Calculated properties

| crystal | symmetry | system | experiment | functional | remark | result |
|---|---|---|---|---|---|---|
| Na₄Ta₃NbO₁₂ | Im-3m, cubic | - | - | SevenNet-0 (machine-learned potential) | without LO-TO splitting | highest zone-center phonon frequency 907 cm-1 |
| Ba₂Ag₄InGe₃ | P-4m2, tetragonal | - | - | MS-B86bl | - | density of states within about 0.2 eV of the Fermi level 0.468 states/eV per atom |
| C6H8I4Hg2N2 | P-1 | - | - | PET-MAD-S 1.6+D3(BJ) (machine-learned potential) | without LO-TO splitting | highest zone-center phonon frequency 3146 cm-1 |
| brannerite-type zinc metavanadate | - | under uniaxial strain of -2% in the [001] direction | unstrained ZnV2O6 (C2): volume = 11.07 Å³/atom (diffraction) | r²SCAN | - | volume 11 Å³/atom |
| Zr2Co3NiSi4 | P-4m2 | - | - | r²SCAN | doubtful | orbital moment of the most magnetic element 0.013 μB |
| NaBa₃Ta₂O₉ | P-3m1, trigonal | - | - | r²SCAN | - | volume 15 Å³/atom |
| Lu₃Si₇ | Cmmm, orthorhombic | - | - | GGA-PBEsol | - | lowest optical phonon at the zone centre (negative if imaginary) 68.00 cm⁻¹ |
| Tl₂SeCl₄Br₂ | I4/mmm, tetragonal | - | - | HSE | - | lattice constant a 7.201 Å; lattice constant c 10.36 Å; density 4.882 g/cm³; mean distance to the nearest neighbour 2.698 Å; shortest distance from Se to its first shell of neighbours 2.392 Å; longest distance from Se to its first shell of neighbours 2.560 Å |
| YCuSi | P4/nmm | - | - | GGA-PBEsol | - | density of states within about 0.2 eV of the Fermi level 0.381 states/eV per atom |
| PbPd₆Bi | P4/mmm, tetragonal | - | - | GGA-PBEsol | - | formation energy -0.3 eV/atom |
| Mo₂RhNi₈ | C2/m, monoclinic | - | - | HSE | - | density of states within about 0.4 eV of the Fermi level 0.608 states/eV per atom |
| Y₂GaAl | P4/mmm, tetragonal | - | - | MS1 | - | volume 23 Å³/atom |
| TaNb₉ | P4/mmm, tetragonal | (001) biaxial strain, ε = +2% | - | GFN1-xTB (tight binding) | - | volume 19 Å³/atom |
| Zr₃SeTe₅ | P3m1, trigonal | - | - | r²SCAN+D3(BJ) | - | density of states within about 0.2 eV of the Fermi level 0.204 states/eV per atom |
| Sc₄Si₃GeO₁₄ | R-3m, rhombohedral | - | - | G0W0+BSE | - | binding energy of the lowest direct exciton 0.878 eV; energy of the lowest bright exciton 5.420 eV; reflectance at 589 nm 10.78 %; refractive index at 589 nm 1.978 |
| NaCuSe | Cmme | - | - | DD-r²SCANH | - | calculated band gap 3.5 eV |
| Ta₈NiC₄S₈ | R-3m, rhombohedral | - | - | GGA-PBEsol | - | density of states within about 0.4 eV of the Fermi level 0.339 states/eV per atom; spin polarisation near the Fermi level -6.62 %; largest spin moment on one atom 0.451 μB |
| CoPt₃Al₂ | P4mm, tetragonal | cell parameters taken from CoNi₃Al₂ | - | r²SCAN | - | calculated band gap 0.0 eV |
| URhGa | P-62m, hexagonal | - | - | N12 | - | formation energy -0.6 eV/atom |
| Zr₄CrN₅ | R-3m, rhombohedral | under uniaxial strain of +3.6% in the [0001] direction | - | GGA-PBEsol | doubtful | density of states within about 0.2 eV of the Fermi level 0.300 states/eV per atom; largest spin moment on one atom 2.191 μB; energy relative to the unstrained cell 14.13 meV/atom |
| C₁₁H₁₃ClN₂O | P-1, triclinic | under uniaxial strain of +0.5% in the [100] direction | unstrained C11H13ClN2O (P-1): volume = 9.93 Å³/atom (296 K, diffraction) | r²SCAN+D4 | - | volume 10 Å³/atom |
| AgLaPt₂Al₂ | P-3m1, trigonal | - | - | LAK | - | density of states within about 0.2 eV of the Fermi level 0.506 states/eV per atom |
| MgAsF5 | Immm | - | - | AM05 | - | calculated band gap 2.1 eV |
| FeB-type titanium monoboride | - | under uniaxial strain of +4.5% in the [100] direction | TiB (Pnma): a = 6.14, b = 3.06, c = 4.57 Å (polycrystal, Debye-Scherrer X-ray powder diffraction, on the paper's own axes); unstrained TiB (Pnma): density = 4.52 g/cm³ | r²SCAN | - | lattice constant a 6.379 Å; lattice constant b 3.031 Å; lattice constant c 4.513 Å; density 4.468 g/cm³; mean distance to the nearest neighbour 2.089 Å; shortest distance from B to its first shell of neighbours 1.808 Å |